Simulation summary

In experiments on O2Si (P42/mnm), the volume is 7.77 Å³/atom (diffraction). WC predicts that stishovite (O2Si) in P42/mnm has a cell volume per atom of 7.9 Å³ per atom.
When HNaO4S (P-1) is measured, the formation enthalpy is -1125.5 kJ/mol (298 K). MACE-MPA-0+D3(BJ) (machine-learned potential) gives beta-HNaO4S a formation energy from the elements of -1.76 eV/atom.
r2SCAN predicts that C8Si7Zr in Pm (remark: doubtful) has a direction-averaged hole mass mh (harmonic mean) of 1.579 m_e.
r2SCAN predicts that RuWNiAl intermetallic in F-43m (on the lattice of RuCoNiAl) has an average DOS within approximately ±0.2 eV of the Fermi level of 0.629 states/eV per atom, a mean Fermi velocity ⟨vF⟩ of 3.441 10⁵ m/s and a largest local magnetic moment (spin contribution) of 0.000 μB.
r2SCAN predicts that FeNi2Pt in Pmmm (remark: doubtful: it includes the strain energy of another functional's geometry) has a formation energy from the elements of -0.14 eV/atom.
When SnSe (Pnma) is measured, the band gap is 0.9 eV (approximate). rev-vdW-DF2 predicts that beta-SnSe in Cmcm has a calculated energy band gap of 0.23 eV.
PBE predicts that HgPtAs2 (mercury platinum arsenide) in R3m has a cell volume per atom of 25.4 Å³ per atom.
r2SCAN gives LaSO in Cmce (-0.75% uniaxial strain along [100]) an electron effective mass of 0.67 m_e.
PBE gives GeS3SeSn in Ima2 (-1.5% biaxial strain in the (001) plane) a cell volume per atom of 23.0 Å³ per atom.
RPBE gives TiLi2Al intermetallic in Fm-3m an incompressibility of 58 GPa.
PBE gives an ultrathin sheet of In4S2SeTe (-2% uniaxial strain in its plane, at right angles to a shortest lattice vector) a direction-averaged hole mass mh (harmonic mean) of 0.288 m_e, a strain energy of 2.478 meV per atom and a 2D uniaxial stress σ (positive in tension) of -0.939 N/m.
PET-OMAD-S (machine-learned potential) gives HfZrTi2O8 (hafnium zirconium titanium oxide) in Pm a cell volume per atom of 18.5 Å³ per atom.
PBE gives CoNi3W8 intermetallic in Pm-3m a calculated energy band gap of 0.00 eV.
PBEsol gives Cd3HgSe4 in Pm (remark: doubtful: the gap is so narrow that the bands may be crossed or inverted) a calculated energy band gap of 0.07 eV.
In experiments on CSi (R3m), the volume is 10.36 Å³/atom (diffraction). PET-OMat-S (machine-learned potential) gives CSi in R-3m a cell volume per atom of 11.1 Å³ per atom.
PBEsol gives Na5Cd2As3 (sodium cadmium arsenide) in I4/mmm an average DOS within approximately ±0.2 eV of the Fermi level of 0.071 states/eV per atom.